compound & symmetry & case & method & remark & top optical phonon [cm-1] & measured \\
\hline
hexagonal lithium chloride LiCl & P6_3mc, No. 186 & +1.6% uniaxial strain along [0001] & DFT (PBE) & without LO-TO splitting & 360 & LiCl (Fm-3m): highest zone-centre phonon = 201 cm⁻¹ (film, far-infrared transmission) \\
trigonal magnesium indium hafnium oxide MgIn2HfO6 & P-3m1, No. 164 & +1.5% uniaxial strain along [11-20] & DFT (r2SCAN) & without LO-TO splitting & 686 & - \\
hexagonal Sr-Au compound SrAu5 & P6/mmm, No. 191 & - & MACE-MPA-0 (machine-learned potential) & without LO-TO splitting & 154 & - \\
cubic CdS & F-43m, No. 216 & - & DFT (r2SCAN) & without LO-TO splitting & 230 & CdS (F-43m): highest zone-centre phonon = 246 cm⁻¹ (film, 4.1 nm, 100 K, in situ resonant Raman) \\
monoclinic ordered Ga0.5Al0.5Sb & Cm, No. 8 & - & PET-OMAD-S (machine-learned potential) & without LO-TO splitting & 239 & - \\
orthorhombic ordered Cs0.5K0.5Cl & Cmcm, No. 63 & - & PET-OMat-S (machine-learned potential) & without LO-TO splitting & 168 & - \\
rhombohedral Au-Ag-Sn compound Au2AgSn3 & R-3c, No. 167 & - & SevenNet-0 (machine-learned potential) & without LO-TO splitting & 129 & - \\
tetragonal Cu2OSe & P-4m2, No. 115 & - & MACE-MPA-0 (machine-learned potential) & without LO-TO splitting & 369 & - \\